First-principles data

crystal; space group; system; functional; remark; result; experiment
Sn₅SSe₄; I4/m, no. 87; -; r²SCAN; -; computed band gap 0.0 eV; -
PtTiZr₂S₈; P2/m, no. 10; +1.2% [010] uniaxial strain; SevenNet-l3i5+D3(BJ) (machine-learned potential); -; volume 20 Å³/atom; -
AuGe₄BiSb₄; P2, no. 3; pressurized to 3 GPa; HSE; -; computed band gap 0.0 eV; -
BiPt₁₆As; C2/m, no. 12; -; r²SCAN; -; "density of states within about 0.4 eV of the Fermi level 0.938 states/eV per atom; shear modulus (Hill average) 43.80 GPa; Young's modulus (Hill average) 123.7 GPa; Poisson's ratio (Hill average) 0.412; longitudinal speed of sound in a polycrystal 3.835 km/s; transverse speed of sound in a polycrystal 1.486 km/s"; -
Ir₂BaBAs; I4mm, no. 107; -; PET-OMAD-S (machine-learned potential); -; volume 19 Å³/atom; -
CsVCl6; R-3m; -; LDA+SOC; -; hole mass (harmonic mean over directions) 1.907 m_e; -
Rh₃W; Pm3̄m, no. 221; -; LAK; -; volume 15 Å³/atom; Rh3W (P63/mmc): volume 14.00 Å³/atom (diffraction)
C₁₀H₁₂N₄O₅Se; P1, no. 1; -; LDA; doubtful; hole mass (harmonic mean over directions) 4.021 m_e; -
Bi₄Ni₄TiZrMg₂; I4̄, no. 82; -; HSE; -; computed smallest direct gap 0.444 eV; -
Ti₂Ga₂O₇; C2/m, no. 12; -; HSE; -; volume 12 Å³/atom; -
Hg₄GeSTe₄; I4mm, no. 107; -; HSE; -; computed band gap 0.0 eV; -
ZrOI₂; R3m, no. 160; -; MS0; -; computed smallest direct gap 1.133 eV; -